Task: estimate the MACE-MPA-0 (machine-learned potential) result for MnS₂ (space group Pa3̄).
Answer: average volume per atom 13.7 Å³ per atom

Measurements on unstrained TiN (Fm-3m) find a volume of 9.51 Å³/atom (diffraction).
Q: What does PBEsol give for rock-salt TiN (space group Fm-3m) (+1% biaxial strain in the (110) plane)?
A: The average volume per atom is 9.4 Å³ per atom.